DFT results

* W3VNi4O16 in No. 5: DFT-r2SCAN volume 10.3 Å3/atom
* LiB4 in No. 65: DFT-r2SCAN E_form -0.16 eV/atom
* MgCo10Zn4Si5 in P4/m: DFT-r2SCAN shear modulus 106 GPa, modulus of elasticity in tension 266 GPa
* 4Hb-tantalum(IV) sulfide in No. 194: r2SCAN+rVV10 ρ 7.01 g/cm³, energy above the convex hull of competing phases -8 meV/atom, Fermi-level density of states 0.41 per eV per atom; vs experimental value: TaS2 (phase not stated): density = 6.86 g/cm³
* GdLi2SiN3 in No. 12: DFT-r2SCAN ρ 4.97 g/cm³, energy above the convex hull of competing phases 81 meV/atom, cohesive energy of the solid 4.97 eV/atom
* BeMgCs2As2 in No. 72: DFT-HSE06 computed lowest direct bandgap 1.50 eV, bandgap calculated with spin–orbit coupling (SOC) 1.41 eV
* AgIrNd2 in No. 11: DFT-r2SCAN (remark: 4f moments left out) magnetization M 0.00 Bohr magnetons per atom
* kesterite-type copper zinc silicon sulfide, (1 1 2) surface plane: DFT-r2SCAN specific surface energy 0.65 J m-2
* ZrYNaSbBr in No. 139: DFT-r2SCAN volume 26.6 Å3/atom
* PtGaSe3 in P-3m1: DFT-HSE06 computed lowest direct bandgap 1.46 eV, bandgap calculated with spin–orbit coupling (SOC) 0.91 eV
* IrMnHf2 in No. 123: DFT-r2SCAN volume 16.5 Å3/atom
* Nb2Sr5O10 in No. 7: r2SCAN+rVV10 bulk elastic modulus 102 GPa
* Nb2MoO6(SO4)2 in R-3: r2SCAN+rVV10 bulk elastic modulus 45 GPa
* NiK2Te2 in No. 71: r2SCAN+rVV10 ρ 4.27 g/cm³, energy above the convex hull of competing phases 36 meV/atom, cohesive energy of the solid 3.14 eV/atom
* ordered Cd0.5Zn0.5Se0.5S0.5 in No. 31: DFT-HSE06 computed lowest direct bandgap 2.25 eV, bandgap calculated with spin–orbit coupling (SOC) 2.16 eV; vs experimental value: Cd0.5Zn0.5Se0.5S0.5 (wurtzite, P63mc): band gap = 2.45 eV (film, 300 K, optical transmission)
* GaMo5 in No. 164, (20-21) surface plane: DFT-r2SCAN work function Φ 3.83 eV
* Cd2Ba6As2S5 in No. 166: DFT-r2SCAN shear modulus 27 GPa, modulus of elasticity in tension 68 GPa
* α-quartz silicon dioxide, hydrogen at an interstitial site: the study of a defect (r2SCAN, against HSE06's band edges) formation energy of the defect with the Fermi level at mid-gap, under growth conditions that favour it 1.87 eV
* Zn2GeTe4 in No. 164: r2SCAN+rVV10 bulk elastic modulus 28 GPa
* WKO3F in No. 174: DFT-r2SCAN ρ 5.01 g/cm³, cohesive energy of the solid 5.61 eV/atom
* KS9 in No. 4: r2SCAN+rVV10 magnetization M 0.00 Bohr magnetons per atom
* TiBaTeO6 in No. 62: DFT-r2SCAN E_form -2.43 eV/atom
* La2SbN in No. 15: r2SCAN+rVV10 ρ 5.97 g/cm³, energy above the convex hull of competing phases 111 meV/atom, cohesive energy of the solid 5.51 eV/atom
* TiInTe2 in No. 166: r2SCAN+rVV10 volume 27.5 Å3/atom
* PdMn4 in No. 87: DFT-r2SCAN magnetization M 0.00 Bohr magnetons per atom
* AlOsRu6Ti6 in No. 166, (01-18) surface plane: DFT-r2SCAN specific surface energy 3.09 J m-2
* BeBa2O3 in No. 12: r2SCAN, of the electrons alone, at long wavelengths optical anisotropy Δn 0.009, RI 1.905
* lithium indium telluride (LiInTe2) in No. 33: DFT-r2SCAN volume 33.5 Å3/atom
* ordered BaMg0.5Zn1.5As2 in No. 132: r2SCAN+rVV10 ρ 5.66 g/cm³, energy above the convex hull of competing phases 25 meV/atom, cohesive energy of the solid 3.25 eV/atom
* ordered HfTe0.25Se1.75 in No. 156: r2SCAN+rVV10 shear modulus 23 GPa, modulus of elasticity in tension 57 GPa
* TiCsTe2 in No. 166, ISPIN = 1: r2SCAN+rVV10 ρ 5.66 g/cm³, cohesive energy of the solid 3.66 eV/atom, Fermi-level density of states 1.069 per eV per atom
* NbP in P63/mmc, (10-12) surface: DFT-r2SCAN work function Φ 4.18 eV